DFT results

LDA predicts that TaTiAl6 (space group Cmmm) has a calculated band gap of 0.00 eV. PBEsol gives Nb2CN (space group P3m1) a formation energy of -0.39 eV/atom. PBEsol predicts that ScAuGe (space group F-43m) (on the lattice of ScAuSn) has a mean distance to the nearest neighbour of 2.780 Å and a mean distance from the Ge site to its 4 nearest neighbours of 2.780 Å. PBEsol gives Nb3Sb (space group Pm-3n) (at 6 GPa) (remark: doubtful) a density of states within about 0.2 eV of the Fermi level of 0.455 states/eV per atom. r²SCAN predicts that Ta2RuCu (space group I4/mmm) has a density of states within about 0.2 eV of the Fermi level of 0.669 states/eV per atom, a mean Fermi velocity of 4.935 10⁵ m/s, a shear modulus (Hill average) of 58.43 GPa, a Young's modulus (Hill average) of 161.6 GPa, an elastic constant C11 of 254.4 GPa and an elastic constant C12 of 231.1 GPa. PBEsol gives TaMo3 (space group P4/mmm) (cell parameters taken from WMo3) (remark: doubtful) a density of states within about 0.2 eV of the Fermi level of 0.509 states/eV per atom and a mean Fermi velocity of 6.957 10⁵ m/s. r²SCAN gives fluorite-type NiSi2 (P = 2 GPa) a volume of 12.8 Å³/atom. Experimentally, NiSi2 (Fm-3m) at ambient pressure has a volume of 13.17 Å³/atom (diffraction). HSE06@PBE gives Li3Sb (space group Fm-3m) a calculated band gap of 1.21 eV. Experimentally, it has a band gap of 1.25 eV (β).